DFT results

C5H7I2N5 in Pnma, no. 62 by rVV10 → average electron effective mass 2.68 m_e
Hf2SnS5Se in P3m1, no. 156, +1.5% biaxial strain in the (0001) plane by r2SCANh → calculated bandgap energy 1.53 eV
In3Ga2P2As3 in Imm2, no. 44, -1.2% biaxial strain in the (010) plane by PET-OMat-S (machine-learned potential) → cell volume per atom 25.5 Å3/atom
Pd2NiSi4 in C2/m, no. 12, +0.8% uniaxial strain along [100] by MACE-MPA-0 (machine-learned potential) → cell volume per atom 15.0 Å3/atom
B7N4P3 in I-4m2, no. 119 by BLYP (remark: doubtful: it includes the strain energy of another functional's geometry) → enthalpy of formation -0.53 eV per atom
Co2AlGe in Fm-3m, no. 225 by PET-OMat-S (machine-learned potential) → arithmetic mean of the Voigt and Reuss shear moduli 62.37 GPa, Young's modulus E in the Hill approximation 165.7 GPa, C11 215.2 GPa, C12 133.0 GPa, C44 82.48 GPa, Poisson's ratio from the Hill-averaged bulk and shear moduli 0.328
NiCu4 in I4/mmm, no. 139 by DFT (r2SCAN) → cell volume per atom 11.2 Å3/atom
Fe2PtNiN in P4/mmm, no. 123 by DFT (PBEsol) (remark: without LO-TO splitting) → maximum zone-center phonon frequency (no LO-TO splitting) 629 cm⁻¹
CaPb3 in Pm-3m, no. 221 by DFT (PBEsol) → min. optical phonon freq. at Γ (imag. as negative) 42.40 cm⁻¹
Sr2CrTaO6 in Fm-3m, no spin by RPA@r2SCAN → energy relative to the FM-initialized state 1487 meV per Cr atom
CrInO4 in P-3m1, no. 164 by DFT (PBEsol) → enthalpy of formation -1.65 eV per atom
HfPd4Zn in F-43m, no. 216 by DFT (PBEsol) → D(E) averaged from about 0.2 eV below to about 0.2 eV above E_F 0.575 states/eV per atom, arithmetic mean of the Voigt and Reuss shear moduli 60.49 GPa, Young's modulus E in the Hill approximation 163.0 GPa, C11 233.9 GPa, C12 149.7 GPa, C44 77.15 GPa
Cs2NaTiCl6 in Fm-3m, no. 225 by DFT (r2SCAN) → lattice parameter a 10.40 Å, density 3.241 g cm⁻³, average nearest-neighbor distance 2.717 Å, shortest Ti–X distance (X in the first shell) 2.434 Å, maximum first-shell Ti–neighbour separation r_max 2.434 Å [lab value: a = 10.394 Å (X-ray powder diffraction)]
MgMn2Sn2O5 in Cm, no. 8 by hybrid DFT (HSE06) (remark: not the ground state; doubtful: it includes the strain energy of another functional's geometry) → enthalpy of formation -1.63 eV per atom
Sn2PtS3Se3 in P3m1, no. 156, at 4.5 GPa by CAM-B3LYP → calculated minimum direct band gap 4.270 eV
SrYAuS3 in P21/m by WC → calculated minimum direct band gap 0.240 eV
HgBiAsSe in R3m, no. 160 by rMGGAC → hole effective mass (harmonic mean over directions) 0.307 m_e
AgAlSTe in C2, no. 5, I212121 order by DFT-LDA → calculated bandgap energy 0.86 eV
Mg6AgGa2 in P-62m, no. 189 by SevenNet-l3i5 (machine-learned potential) → enthalpy of formation -0.14 eV per atom
PICl6 in P-421m, no. 113 by rev-vdW-DF2 → cell volume per atom 30.7 Å3/atom
Ti2Cu2Co2ZnAl in P-4m2, no. 115 by DFT (r2SCAN) → cell volume per atom 12.6 Å3/atom
HfSbS4 in C2/m, no. 12 by vdW-DF2 → enthalpy of formation -0.98 eV per atom
IrCuAl in Imma, on the lattice of CoCuAl by DFT-LDA → calculated bandgap energy 0.00 eV
SnGe5Se12 in C2, no. 5, +1% uniaxial strain along [100] by MACE-MPA-0+D3(BJ) (machine-learned potential) → cell volume per atom 28.7 Å3/atom
BaPdAuGa in R3m, no. 160 by DFT (r2SCAN) → D(E) averaged from about 0.2 eV below to about 0.2 eV above E_F 0.512 states/eV per atom, avg. Fermi velocity v_F 6.151 10⁵ m/s, arithmetic mean of the Voigt and Reuss shear moduli 21.10 GPa, Young's modulus E in the Hill approximation 56.67 GPa, C11 103.5 GPa, C12 55.17 GPa
Cs2AgRhCl6 in Fm-3m, no. 225, on the lattice of Rb2AgRhCl6 by OFR2 → average electron effective mass 0.44 m_e
SrBi2O4 in C2/m, no. 12, -1% biaxial strain in the (100) plane by rMS-RPBEl → calculated bandgap energy 3.01 eV
CuInCl4 in C2/m by r2SCAN+D3(BJ) → average electron effective mass 0.56 m_e
Ge5Se6 in R-3m, no. 166 by DFT-LDA (remark: doubtful: it includes the strain energy of another functional's geometry) → enthalpy of formation -0.26 eV per atom
Ga2AlB2N5 in R3m, at 6 GPa by DFT (r2SCAN) → average electron effective mass 0.42 m_e
LaIrSn2 in Cmcm, on the lattice of LaIrGa2 by optB86b-vdW → D(E) averaged from about 0.2 eV below to about 0.2 eV above E_F 0.421 states/eV per atom
Ni5TiS2 in I4/mmm, no. 139 by rev-vdW-DF2 → D(E) averaged from about 0.2 eV below to about 0.2 eV above E_F 0.624 states/eV per atom